crystal & space group & system & functional & result & experiment \\
\hline
orthorhombic Na$_5$AsS$_4$F$_2$ & #38 & - & DFT (r2SCAN) & high-frequency dielectric constant 3.27; lowest zone-center optical phonon frequency 82 cm⁻¹; top of the phonon spectrum at Γ with the LO–TO correction applied 434 cm⁻¹; mean infrared-active phonon frequency 143 cm⁻¹ & - \\
Li5NCl2 & I-4m2 & - & r2SCAN+D4 & net magnetic moment μ 0.00 μB per atom & - \\
hexagonal Zn$_4$TeCl$_6$ & #186 & - & r2SCAN+rVV10 & calculated energy band gap 3.91 eV & - \\
cubic InOsKH$_6$ & #216 & - & DFT (r2SCAN) & net magnetic moment μ 0.00 μB per atom & - \\
orthorhombic Ir$_2$MgGdH$_4$ & #38 & element: H & a learned potential, harmonic, on a structure that the potential relaxed and DFT didn't & wavenumber of the lowest-lying q = 0 optical phonon computed with an ML potential (negative for an unstable mode) 98 cm⁻¹; maximum phonon frequency at Γ from a machine-learned interatomic potential (no NAC) 1958 cm⁻¹; lowest phonon frequency at cell-doubling wavevectors from a machine-learning potential (negative if imaginary) 39 cm⁻¹; imaginary soft-mode frequency from an ML potential (most negative value, 0 if none) 0 cm⁻¹; upper limit of the phonon spectrum predicted by an ML potential 1975 cm⁻¹; average vibrational frequency calculated with a machine-learned force field 636 cm⁻¹ & - \\
famatinite Cu3SbS4 & I-42m & - & hybrid DFT (HSE06) & calculated energy band gap 0.83 eV & band gap 0.74 eV (famatinite, 298 K) \\
monoclinic Co$_2$BaO$_4$ & #11 & temperature: 300 & r2SCAN+U & phonon thermal conductivity κ$_{ph}$ in the direction where it is highest, from the Boltzmann equation with r2SCAN+U at 300 K 34.88 W/mK; lattice thermal conductivity κ$_l$ along the lowest-conductivity direction, calculated with r²SCAN+U at 300 K 10.49 W/mK; κ$_{lat}$ anisotropy (most conductive over least conductive direction) at T = 300 K calculated with r2SCAN+U 3.3; average lattice thermal conductivity of the isotopically pure crystal at 300 K (BTE, r2SCAN+U) 26.78 W/mK; mean phonon Γ/ω (r2SCAN+U, 300 K) 0.7 %; r2SCAN+U BTE 4ph share of heat-carrying phonon scattering at T = 300 K 3 % & - \\
Li2CdGeS4 & Pmn21 & - & r2SCAN+rVV10 & D$_{calc}$ 3.24 g/cc; cohesive energy (E$_{coh}$) 3.61 eV per atom & - \\
LiAlGe & P4/nmm & - & DFT (r2SCAN) & average volume per atom 18.2 Å³/atom & LiAlGe (F-43m): volume 17.81 Å³/atom (293 K, diffraction) \\
trigonal YSiCl & #164 & - & r2SCAN+rVV10 & D$_{calc}$ 3.71 g/cc; formation energy with respect to competing phases 48 meV per atom; cohesive energy (E$_{coh}$) 5.08 eV per atom; DOS at E$_F$ 0.17 per eV per atom & - \\
cubic AlSc$_3$Cl$_3$ & #221 & - & DFT (r2SCAN) & resistivity ρ at 300 K 28.5 μΩ-cm & - \\
cubic caesium hexafluorogermanate & #225 & - & DFT (r2SCAN) & formation energy from the elements -3.02 eV per atom & - \\